Calculations on alumina (Al2O3) (space group R3m, #160) with GGA-PBE yield a volume per atom of 9 Å3/atom. Measurements on Al2O3 (R-3c) find a volume of 8.48 Å³/atom (diffraction).

Calculations on CsCNS (space group Pnma, #62) with GGA-PBEsol yield a volume per atom of 25 Å3/atom. Experiment gives it a volume of 26.31 Å³/atom (diffraction).

Calculations on InAlO3 (space group R3c, #161) with SevenNet-0 (machine-learned potential) yield a volume per atom of 11 Å3/atom.

Calculations on monoclinic NaOH (space group P21/m) with GGA-PBE yield a volume per atom of 11 Å3/atom. In the lab, NaOH (P21/m) shows a volume of 10.98 Å³/atom (diffraction).

With PET-MAD-S 1.6 (machine-learned potential), we obtain for Pd3In3Sn2 (space group R3m, #160) (P = 6 GPa) a volume per atom of 20 Å3/atom.

Calculations on CoCuO4 (space group Amm2, #38) with rev-vdW-DF2 yield a volume per atom of 9 Å3/atom.

With PET-MAD-S 1.6 (machine-learned potential), we obtain for W3MoO12 (space group P4/mmm) (-2% uniaxial strain along [100]) a volume per atom of 13 Å3/atom.

Calculations on 3R-WS2 (space group R3m) (at 1.5 GPa) with optB88-vdW yield a volume per atom of 18 Å3/atom. As measured, WS2 (R3m) at ambient pressure has a volume of 17.74 Å³/atom (diffraction).